With r2SCAN+rVV10, we obtain for La2FeAlO6 [P4/mmm] a largest spin moment on one atom of 4.129 μB. Calculations on Fe₂SeO₆ [No. 150] with PBE+U yield a largest spin moment on one atom of 4.290 μB. With PBE0, we obtain for Sr2PbMnO6 [P-3m1] (remark: not the ground state) a largest spin moment on one atom of 2.624 μB. Calculations on NbFeBi [F-43m] (on the lattice of NbFeSb) with r2SCAN+rVV10 yield a largest spin moment on one atom of 0.000 μB. Calculations on the gadolinium zirconium fluoride GdZr₂F₁₁ [No. 72] with PBE+U yield a largest spin moment on one atom of 6.830 μB. With PBE+U, we obtain for the manganese ruthenium oxide Mn₂RuO₄ [No. 64] a largest spin moment on one atom of 4.590 μB. With LDA+U, we obtain for the cadmium manganese sulfide Cd₂MnS₃ [No. 44] a largest spin moment on one atom of 4.446 μB. With PBE, we obtain for the scandium bismuth iron oxide ScBi₂FeO₆ [No. 146] (+3% biaxial strain parallel to (0001)) a largest spin moment on one atom of 3.918 μB, a hole mass (harmonic mean over directions) of 3.426 m_e, an energy relative to the unstrained cell of 19.59 meV/atom and a mean in-plane stress, positive in tension of 7.345 GPa. Calculations on the calcium chromium oxide Ca₂Cr₂O₅ [No. 55] (under biaxial strain of +2% in the (001) plane, other dimensions fixed) with HSE06 (remark: not the ground state) yield a largest spin moment on one atom of 2.844 μB. Measurements on FeTaO4 (P42/mnm) find an ordered moment of 2.96 μB (for Fe, 77 K). With PBEsol, we obtain for iron(III) tantalate [No. 35] (remark: not the ground state) a largest spin moment on one atom of 3.959 μB and an energy relative to the P21/c structure of -12.07 meV/atom. Calculations on the rubidium molybdenum iodide Rb₃MoI₆ [No. 225] (P = 15 GPa) with PBEsol yield a largest spin moment on one atom of 2.113 μB. Calculations on the gadolinium tungsten silicide GdW₄Si₂ [No. 58] with PBE+U yield a largest spin moment on one atom of 6.910 μB. With HSE06, we obtain for Rb4VS4 [P-43m] (+2% biaxial strain in the (110) plane) a largest spin moment on one atom of 1.059 μB. With HSEsol, we obtain for Bi2AlFeO6 [R3] (+1.5% uniaxial strain along [0001]) (remark: not the ground state) a largest spin moment on one atom of 4.183 μB. With r²SCAN, we obtain for SrMn4O8 [R-3m] a largest spin moment on one atom of 4.280 μB. When unstrained NiPS3 (C2/m) is measured, the ordered moment is 1.05 μB (for Ni, by neutron diffraction). Calculations on nickel phosphorus trisulfide [No. 12] (+1% biaxial strain parallel to (001)) with LDA yield a largest spin moment on one atom of 0.995 μB.